RuRh [R-3m], (11-20) facet, 5.3 Å film
functional: PW91
work function Φ: 4.73 eV

W2Mo2TeSe7, sheet
functional: PBEsol
remark: doubtful
work function Φ: 5.02 eV

α-Ti, (0001) facet, 7.0 Å film
functional: PBEsol
work function Φ: 4.55 eV
measured: work function 4.45 eV ((0001) face)

WSn2 [P6_222], (0001) facet, 12.5 Å film
functional: PBEsol
work function Φ: 4.10 eV

3R graphite (C), sheet, 5 layers
functional: r²SCAN+rVV10
remark: doubtful
work function Φ: 4.37 eV
measured: C (monolayer graphene, P63/mmc): work function 4.62 eV (monolayer, photoemission low kinetic energy cutoff)

CV2 [P-3m1], (10-10) facet, 9.9 Å film
functional: PBEsol
work function Φ: 3.30 eV

Sb, (0001) film, about 15 Å thick, with Bi for the outermost Sb
functional: HSE06
remark: doubtful: the step to a band edge, which was taken from another method's bands, may not hold here
work function Φ: 3.95 eV

Fe4Ni [I4/mmm], (001) facet, 21.3 Å film
functional: revPBE
work function Φ: 3.22 eV

Ti2InC MAX phase, (11-20) facet, 4.7 Å film
functional: PBEsol
work function Φ: 3.84 eV

Ni2InSb [Pmn2_1], (100) facet, 7.7 Å film
functional: LDA
work function Φ: 4.67 eV

marcasite-type RuTe2 [Pnnm], (100) facet, 13.4 Å film
functional: HSEsol
work function Φ: 4.98 eV

Sn4Ge3 [C2/m], (001) facet, 18.4 Å film
functional: PBEsol
work function Φ: 4.24 eV